Calculated properties

With DFT (r2SCAN), we obtain for the (10-10) Ti2Nb3Mo4 surface (space group P-3m1) a WF of 3.81 eV.

With hybrid DFT (HSE06), we obtain for Bi3In4S10 (space group P-1) a calculated minimum direct energy gap of 1.91 eV and a calculated SOC-corrected band gap of 1.28 eV.

With hybrid DFT (HSE06), we obtain for Sm2Ta2O7Cl2 (space group C2/m) (remark: 4f levels left out) a calculated minimum direct energy gap of 4.72 eV and a calculated SOC-corrected band gap of 4.60 eV.

With r2SCAN+U, we obtain for CuV(PO4)2 (space group P21/m) a ΔHf of -2.19 eV atom⁻¹.

Calculations on a neutral vacant nitrogen site in ZnAl2GeN4 (space group Pmn21) with DFT (r2SCAN) yield a total magnetic moment difference (cell with one vacancy minus perfect cell) of 1 μ_B.

Calculations on PbAuO2 (space group P-1) with hybrid DFT (HSE06) yield a calculated minimum direct energy gap of 1.79 eV.

Calculations on L12 VPd3 with DFT (r2SCAN) yield an average volume per atom of 14.6 Å^3/atom. Experiment gives VPd3 (I4/mmm) a volume of 14.34 Å³/atom (diffraction).

Calculations on HfMoAl6 (space group P4/mmm) with DFT (r2SCAN) yield an average volume per atom of 15.8 Å^3/atom.

With r2SCAN+rVV10, we obtain for VBr3 (space group R-3) (remark: the magnetic order is undecided) a maximum atomic magnetic moment μ_max of 1.82 μ_B, a saturation magnetic polarisation Js of 0.00 T and a ferromagnetic stabilization energy relative to the lowest competing magnetic order of -1 meV per magnetic atom.

Calculations on the (102) surface of Ca2BiF2 (space group I4/mmm) with DFT (r2SCAN) (remark: on (102), next to Bi and Ca) yield a DFT-r2SCAN reaction barrier for H2 dissociation from the adsorbed molecular precursor of 0.79 eV, a r2SCAN E_act for surface dissociation of H2 (gas-phase initial state) of 0.708 eV, a r2SCAN dissociative adsorption energy of H2 (adjacent fragments) of 0.64 eV and a DFT-r2SCAN transition-state energy for bond cleavage in H2 of 0.71 eV.

With r2SCAN+rVV10, we obtain for MgIn2GeN4 (space group Pmn21) an average volume per atom of 13.5 Å^3/atom.

With DFT (r2SCAN), we obtain for MgNi6Ga6 (space group Immm) a ΔHf of -0.36 eV atom⁻¹.

With DFT (r2SCAN), we obtain for Sc5GaS4 (space group I4/m) an elongation of the Wulff shape of 1, a flatness of the Wulff polyhedron of 1.01, a mean surface energy of the equilibrium morphology of 0.734 J/m2, a 5 nm particle formation energy of -1.703 eV atom⁻¹ and a sphericity of the Wulff shape of 0.82.

Calculations on the (013) BaNd2CoO5 surface (space group Immm) with DFT (r2SCAN) (remark: 4f levels left out) yield an ionization energy of 3.26 eV.

With DFT (r2SCAN), we obtain for SrPd2Ga3 (space group Cmcm) an average volume per atom of 19.2 Å^3/atom.

Calculations on the (111) Ti2Zn2Al surface (space group Cmmm) with DFT (r2SCAN) yield a H adsorption energy (r2SCAN) of -0.84 eV, an adsorption energy of OH calculated with the r²SCAN functional of -2.053 eV and a r2SCAN adsorption energy of H relative to that of OH of 1.22 eV.